First-principles data

Within DFT (LDA), ilmenite-type TiZnO3 (remark: doubtful) is found to have an electron effective mass of 3.13 electron masses.

FePt2Mn6 intermetallic (space group C2/m, monoclinic) was studied in hybrid DFT (HSE06) (remark: not the ground state), where its magnetic moment equals 3.2 μB per atom.

cobalt platinum germanide (CoPt2Ge4) (space group C2/m, monoclinic) was studied in DFT (LDA), where its density of states within about 0.2 eV of the Fermi level equals 0.347 states/eV per atom.

Within r2SCAN+D3(BJ), Hf3Ti2S5Se5 (space group Cm) (-3% biaxial strain in the (010) plane, other dimensions held) is found to have an energy relative to the unstrained cell of 13.41 meV/atom and a mean in-plane stress, positive in tension of -3.388 GPa.

mercury zinc telluride (Hg3ZnTe4) (space group Amm2, orthorhombic) was studied in DFT (PBEsol), where its volume equals 33 Å³ per atom.

OsBi6O12 (space group R-3) (at 8 GPa) was studied in DFT (PBEsol), where its density of states within about 0.4 eV of the Fermi level equals 0.303 states/eV per atom.

Within LAK, titanium molybdenum rhenium sulfide (TiMoReS6) (space group P3m1, trigonal) is found to have a density of states within about 0.2 eV of the Fermi level of 0.280 states/eV per atom and a largest spin moment on one atom of 0.907 μB.

Within DFT (r2SCAN), Al8Co2Ni2W3Ru (space group Fmmm, orthorhombic) is found to have a formation energy of -0.3 eV per atom.

Within DFT (r2SCAN), Ga3PAs2 (space group Immm) (on the lattice of In3PAs2) is found to have a mean distance to the nearest neighbour of 2.680 Å and a mean distance from the Ga site to its 6 nearest neighbours of 2.816 Å.

CoPdNi3 intermetallic (space group Imm2, orthorhombic) was studied in DFT (r2SCAN), where its density of states within about 0.2 eV of the Fermi level equals 1.042 states/eV per atom, its spin polarisation near the Fermi level equals -73.45 % and its largest spin moment on one atom equals 2.023 μB.

magnesium copper scandium sulfide (Mg2CuScS4) (space group Amm2, orthorhombic) was studied in DFT (PBEsol), where its volume equals 21 Å³ per atom.

6H-ZnS (uniaxial strain ∥ [11-20]: -1.5%) was studied in hybrid DFT (HSE06), where its mean distance to the nearest neighbour equals 2.338 Å, its shortest distance from S to its first shell of neighbours equals 2.337 Å and its longest distance from S to its first shell of neighbours equals 2.348 Å.

When C28H16S2 (P21/c) at ambient pressure is measured, the volume is 10.14 Å³/atom (113 K, diffraction). C28H16S2 (space group P21/c, monoclinic) (at 4.5 GPa) was studied in rVV10, where its volume equals 8 Å³ per atom.

lead magnesium tin sulfide (Pb2MgSn2S5) (space group R-3m, rhombohedral) was studied in hybrid DFT (HSE06), where its calculated smallest direct gap equals 0.615 eV.

Within r2SCAN+D3(BJ), POCl3 (space group Pmn21, orthorhombic) is found to have an electron effective mass of 1.56 electron masses.

C3H5NTe2 (space group P-1, triclinic) was studied in r2SCAN+D3(BJ), where its density equals 3.099 g/cm³, its mean distance to the nearest neighbour equals 1.279 Å, its lattice constant a equals 5.761 Å, its lattice constant b equals 7.236 Å, its lattice constant c equals 8.577 Å and its mean distance from the Te site to its first shell of neighbours equals 2.106 Å.

LaZn2GeP (space group Cmcm) was studied in MACE-MPA-0 (machine-learned potential), where its bulk modulus equals 66 GPa.

hafnium zirconium lead arsenide (HfZr3Pb2As2) (space group P-6m2, hexagonal) was studied in DFT (r2SCAN), where its density equals 9.269 g/cm³, its mean distance to the nearest neighbour equals 2.756 Å, its lattice constant a equals 3.841 Å and its lattice constant c equals 28.51 Å.

zirconium tin platinum sulfide (ZrSnPtS6) (space group P3m1, trigonal) (biaxial ε_∥ = +0.5%, (0001) plane) was studied in ωB97X, where its calculated band gap equals 5.8 eV.

Experiment gives unstrained Fe3Sn (P63/mmc) a saturation moment per atom of 1.7 μB (single crystal, 2 K, SQUID magnetometry). Within DFT (PBEsol), Fe3Sn intermetallic (space group P63/mmc, hexagonal) (biaxial ε_∥ = -0.5%, (10-10) plane) is found to have a magnetic moment of 1.6 μB per atom.

Within GW (G0W0 from HSE06), calcium bismuth oxide (Ca5Bi2O2) (space group P4/mmm, tetragonal) (biaxial ε_∥ = +2.4%, (001) plane) is found to have an onset of strong absorption (10 per μm) of 2.678 eV, a reflectance at 589 nm of 23.59 %, a refractive index at 589 nm of 2.889, an extinction coefficient at 589 nm of 0.000, a refractive index at 193 nm of 1.364 and an extinction coefficient at 193 nm of 2.215.

VCrIr6 intermetallic (space group P4/mmm, tetragonal) was studied in SevenNet-l3i5 (machine-learned potential), where its volume equals 14 Å³ per atom.

Within mBJ, wolframite-type NbFeO4 (biaxial ε_∥ = -1%, (001) plane) is found to have a magnetic moment of 0.8 μB per atom.

As measured, GaAs0.75Sb0.25 (alloy, F-43m) has a band gap of 1.08 eV (film, 300 K, photoemission). Within B3PW91, Ga4SbAs3 (space group P63mc, hexagonal) is found to have a calculated smallest direct gap of 1.203 eV.

C3F6 (space group P-1, triclinic) was studied in HSE06+D3(BJ), where its lowest optical phonon at the zone centre (negative if imaginary) equals 24.71 cm⁻¹.

Rh10HfGe5 (space group Pm) was studied in hybrid DFT (HSE06), where its formation energy equals -0.8 eV per atom.

aluminum gallium selenide (Al3GaSe6) (space group Cm, monoclinic) was studied in DFT (r2SCAN), where its volume equals 28 Å³ per atom.

lead tin sulfide (Pb4Sn3S7) (space group Imm2, orthorhombic) (uniaxial strain ∥ [100]: -3%) was studied in hybrid DFT (HSE06), where its volume equals 25 Å³ per atom.

Experimentally, Cr3Ge (A15, Pm-3n) has a band gap of 0 eV (a metal, no gap). chromium germanide (Cr3Ge) (space group P63/mmc, hexagonal) was studied in DFT (PBEsol), where its calculated band gap equals 0.0 eV.

Within PET-MAD-S 1.6 (machine-learned potential), CdK2SiS4 (space group I-42m, tetragonal) is found to have a lowest optical phonon at the zone centre (negative if imaginary) of 52.45 cm⁻¹.

BaCrF6 (space group Fm-3m) was studied in DFT (PBEsol) (remark: without LO-TO splitting), where its highest zone-center phonon equals 624 cm⁻¹.

Within DFT (r2SCAN), HfPt7 intermetallic (space group I4/mmm, tetragonal) is found to have a density of 20.37 g/cm³, a mean distance to the nearest neighbour of 2.787 Å, a lattice constant a of 3.970 Å, a lattice constant c of 15.97 Å and a mean distance from the Hf site to its 12 nearest neighbours of 2.798 Å.